Computed values

- ordered SnS0.5Se1.5 (space group P2_1/m, no. 11): PBE0@PBE theoretical band gap 2.07 eV
- CSi5 (space group I-4m2, no. 119): PET-OMAD-S (machine-learned potential) volume 16.3 Å³/atom
- Hf2Sn2SeS7 (space group P1, no. 1): PBEsol density 6.146 g/cm³, mean distance to the nearest neighbour 2.547 Å, lattice constant a 5.933 Å, lattice constant b 6.368 Å, lattice constant c 6.426 Å, mean distance from S to its 3 nearest neighbours 2.581 Å
- tetragonal WO3 (space group P4/nmm, no. 129), neutral Va_O defect (next to 1 W), periodic cell with 32 atoms: PBE (remark: doubtful: the moment doesn't fit the electron count, so bands are partly filled on this k-mesh) net spin moment of the cell 0.605 μB, largest spin moment on one atom 0.169 μB
- Ce2NAs (space group R-3m, no. 166): PBEsol mean Fermi velocity 0.997 10⁵ m/s
- hexagonal Na3Bi (space group P6_3/mmc, no. 194): PBE theoretical band gap 0.00 eV; vs measured: Na3Bi (6-layer polytype, P63/mmc): band gap 0.07 eV (film, 3 layers, 4.5 K, scanning tunnelling spectroscopy)
- (11-20)-oriented Ti2Co2NiSi4 surface (space group P3m1, no. 156), d_slab = 3.7 Å: PBEsol density of states within about 0.2 eV of the Fermi level 0.661 states/eV per atom
- TaSe2 (space group P6_3/mmc, no. 194): PBE (remark: doubtful) density of states within about 0.4 eV of the Fermi level 0.642 states/eV per atom